{"compound": "WGeSi", "system": "(100)-oriented slab, around 8 angstroms thick, outermost germanium swapped out for platinum", "method": "PBE", "WF [eV]": 4.82}
{"compound": "FeAl", "space_group": "Pm-3m", "system": "(110) surface, 10.2 Å film", "method": "LDA", "remark": "doubtful: it includes the strain energy of another functional's geometry", "γ_surf [J/m²]": 2.59}
{"compound": "CrB-type NiB", "system": "neutral Nᵢ, supercell size: 24 atoms, chemical potential limit: B-rich", "method": "rev-vdW-DF2", "remark": "doubtful: it includes the strain energy of another functional's geometry", "defect formation enthalpy ΔHf [eV]": 4.30}
{"compound": "CaMgSnPBr3", "space_group": "Pmmm", "method": "r2SCAN", "formation energy per atom [eV atom⁻¹]": -1.25}
{"compound": "Pb₄SnS₅", "space_group": "R3̄m, #166", "system": "Br_S (site 1 of 3), x_Br = 20%", "method": "PBE", "calculated occupied-unoccupied gap [eV]": 0.000}
{"compound": "(100) Si₃GeSn₂ surface", "space_group": "Imm2, #44", "system": "8.2 Å thick hydrogen-passivated film", "method": "PET-OMat-S (machine-learned potential)", "excess energy per unit surface area vs. the bulk and free H₂ molecules [J/m²]": 0.094}
{"compound": "rock-salt CdS", "space_group": "Fm-3m", "system": "Sb substituting for S, 1 in 16", "method": "PBEsol", "substitutional energy [eV]": 2.45}
{"compound": "WMoS₄", "space_group": "Pm, #6", "lab value": "WMoS4 (alloy, P63/mmc): band gap 1.4 eV (photoluminescence at ambient conditions)", "method": "HSE06@PBE", "calculated band gap Eg [eV]": 1.33}